DFT results

Calculations on Sr$_3$PbO$_4$ [I4mm, No. 107] with hybrid DFT (HSE06) yield a mean electron mass of 0.65 electron masses. With hybrid DFT (HSE06), we obtain for CaSc3N [Pm-3m] a density of states within about 0.2 eV of the Fermi level of 1.089 states/eV per atom, an elastic constant C11 of 53.26 GPa, an elastic constant C12 of 84.61 GPa and an elastic constant C44 of 52.97 GPa. Calculations on phosphorus trifluoride [Ama2, No. 40] with rVV10 (remark: without LO-TO splitting) yield a top optical phonon of 775 cm⁻¹. Calculations on Sc2S2Se [Immm] with DFT (r2SCAN) yield a bulk modulus of 61 GPa. Calculations on Hf$_4$AgC$_2$S [P$\bar{6}$m2, No. 187] with MACE-MPA-0 (machine-learned potential) yield an energy of formation of -0.95 eV per atom. With DFT (PBEsol), we obtain for SrNa$_2$SiS$_3$Se [Cm, No. 8] (remark: without LO-TO splitting) a top optical phonon of 507 cm⁻¹. With DFT (r2SCAN), we obtain for ordered SrZn$_{0.5}$Cd$_{1.5}$SnSi [C2, No. 5] a lowest optical phonon at the zone centre (negative if imaginary) of -56.43 cm⁻¹. Calculations on AgCd$_2$InS$_4$ [I$\bar{4}$2m, No. 121] (-4.5% biaxial strain parallel to (001)) with r2SCAN+D3(BJ)-ATM (remark: without LO-TO splitting) yield a top optical phonon of 329 cm⁻¹. Calculations on Sr2SI2 [R-3m] with PET-OMAD-S+D3(BJ) (machine-learned potential) yield an energy of formation of -2.16 eV per atom. With HSE06+D3, we obtain for 3R-WS2 [R3m] a theoretical band gap of 1.71 eV. In experiments on it, the optical gap is 2.07 eV (3R). With hybrid DFT (HSE06), we obtain for Li2TlAlSe4 [I-4] (-3% biaxial strain in the (001) plane, other dimensions held) a theoretical band gap of 2.46 eV. Calculations on CsNa$_2$CuO$_2$ [I4/mmm, No. 139] with GAM yield a lowest optical phonon at the zone centre (negative if imaginary) of 71.48 cm⁻¹. Calculations on Ta2PtPd [Cmmm] with optB88-vdW (remark: doubtful: it includes the strain energy of another functional's geometry) yield an energy of formation of -0.47 eV per atom. With PBEsol+DMFT, we obtain for Mo$_4$Ir$_3$Pt [Fmm2, No. 42] a largest lasting moment of a d shell in the paramagnet of 0.084 μB, a largest instantaneous moment of a d shell of 1.763 μB and a mass enhancement of the quasiparticles of 1.077. Calculations on GaAl$_2$As$_3$ [P6$_3$mc, No. 186] with DFT (PBEsol) yield a lowest optical phonon at the zone centre (negative if imaginary) of 37.80 cm⁻¹, a mean lattice thermal conductivity at 300 K of 33.81 W/(m K), a lattice thermal conductivity across the c axis at 300 K of 37.62 W/(m K), a lattice thermal conductivity along the c axis at 300 K of 26.19 W/(m K) and a mean lattice thermal conductivity at 300 K with a single isotope of each element of 34.13 W/(m K). With DFT (PBEsol), we obtain for BiSbS2O6F2 [Pm] a volume of 17.2 Å³ per atom. Calculations on TaSb$_4$ [C2/c, No. 15] (at the lattice parameters of VSb$_4$) with DFT (PBEsol) yield a mean distance to the nearest neighbour of 2.681 Å and a mean distance from the Ta site to its 6 nearest neighbours of 2.713 Å. With hybrid DFT (HSE06), we obtain for InSn$_3$C$_3$N [Pm, No. 6] a volume of 15.8 Å³ per atom. With DFT (PBEsol), we obtain for Rb$_2$CaCl$_2$I$_2$ [I4/mmm, No. 139] (+2% (001) biaxial strain, out-of-plane dimension fixed) an energy relative to the unstrained cell of 4.453 meV/atom and a mean in-plane stress, positive in tension of 0.908 GPa. With vdW-DF, we obtain for Sn$_2$OBr$_2$ [C2/m, No. 12] (remark: doubtful: it relaxed to a cell whose proportions differ from the given one's by over 8%; without LO-TO splitting) a top optical phonon of 537 cm⁻¹. With DFT (r2SCAN), we obtain for sodium hydrogen selenide [P2$_1$/m, No. 11] a lowest optical phonon at the zone centre (negative if imaginary) of 54.16 cm⁻¹. Calculations on SrGeS2 [R-3m] with TASK yield a mean electron mass of 0.36 electron masses. Calculations on Mn4STe3 [R3m] with PET-OMat-S (machine-learned potential) (remark: not the ground state) yield a lowest optical phonon at the zone centre (negative if imaginary) of 20.97 cm⁻¹. Calculations on MgP$_4$O$_8$ [P$\bar{1}$, No. 2] with SCAN0 yield a theoretical band gap of 2.79 eV. Calculations on Sc$_2$SbS [C2/m, No. 12] with hybrid DFT (HSE06) yield a theoretical band gap of 0.00 eV. With hybrid DFT (HSE06), we obtain for CsAgPdO$_2$ [C2/m, No. 12] (at the lattice parameters of CsKPdO$_2$) a theoretical band gap of 0.75 eV. Calculations on Ga$_2$Al$_4$AsSb$_5$ [P3m1, No. 156] with PET-OMat-S (machine-learned potential) yield an elastic constant C44 of 25.99 GPa, a Poisson's ratio (Hill average) of 0.252, a Vickers hardness (empirical estimate) of 4.442 GPa, a longitudinal speed of sound in a polycrystal of 4.471 km/s, a transverse speed of sound in a polycrystal of 2.574 km/s and an elastic Debye temperature of 276.9 K. With DFT (r2SCAN), we obtain for ZrAg$_2$In$_4$ [P4/mmm, No. 123] a resistivity at 300 K of 17.9 μΩ cm. Calculations on BaSr$_4$N$_2$S$_2$ [C2/m, No. 12] with AM05 (remark: doubtful: it includes the strain energy of another functional's geometry) yield an energy of mixing from Sr5N2S2 and Ba5N2S2 in the C2/m structure of 5.781 meV/atom. Calculations on rock-salt lead selenide [Fm$\bar{3}$m, No. 225] with GFN1-xTB (tight binding) yield a volume of 26.0 Å³ per atom. When PbSe (Fm-3m) is measured, the volume is 28.71 Å³/atom (diffraction). With DFT (PBEsol), we obtain for BeZn3S3Se [R3m] (remark: without LO-TO splitting) a top optical phonon of 586 cm⁻¹. With hybrid DFT (HSE06), we obtain for Rb2KAu3Bi2 [R-3m] a bulk modulus of 16 GPa.